| Crystal | Space group | Case | Functional | Remark | Result | expt. |
|---|---|---|---|---|---|---|
| trigonal Al1 Ba1 F6 Na1 | P312, #149 | external pressure of 1.5 GPa | r2SCAN | - | atomic volume 14.9 A^3/atom | Al1 Ba1 F6 Na1 (Pna21) at ambient pressure: volume = 13.93 Å³/atom (diffraction) |
| rhombohedral C1 Si1 Ti1 W1 | R3m, #160 | (0001)-plane biaxial strain: +2.4% | rSCAN | - | near-Fermi-level density of states (DOS, window half-width ≈ 0.2 eV) 0.589 states/eV per atom; average v<sub>F</sub> 3.498 10⁵ m/s | - |
| Sc5GaN6 | C2/m | +3% biaxial strain in the (001) plane | HSE06 | - | calculated E<sub>gap</sub> 1.36 eV | - |
| rhombohedral Br6 Mo1 V1 | R-3, #148 | - | r2SCAN | - | net spin moment 0.62 μB/atom | - |
| NpIr2Si2 | P4/nmm | +2.25% uniaxial strain along [001], other dimensions held | PBEsol | not the ground state | near-Fermi-level density of states (DOS, window half-width ≈ 0.2 eV) 1.893 states/eV per atom; electron spin polarization in an energy window around E<sub>F</sub> 74.52 %; largest local magnetic moment (spin contribution) 3.347 μB; strain energy 7.872 meV per atom; uniaxial stress σ (positive in tension) 6.527 GPa | - |
| chalcopyrite-type CuPN<sub>2</sub> | - | +1.6% biaxial (100) strain at constant perpendicular cell length | PBEsol | - | strain energy 6.516 meV per atom; average of the two in-plane principal stresses (tension taken as positive) 7.722 GPa | - |
| trigonal Co2 Sb2 Zr1 | P-3m1, #164 | - | MACE-MPA-0 (machine-learned potential) | without LO-TO splitting | top zone-centre optical mode 206 cm-1 | - |
| BaSrCrSnO6 | F-43m | -3% biaxial strain in the (001) plane | PBEsol+DMFT | - | highest long-lived on-site d-electron moment in the paramagnetic (PM) phase 1.967 μB; largest unscreened (instantaneous) d-shell local moment 2.302 μB | - |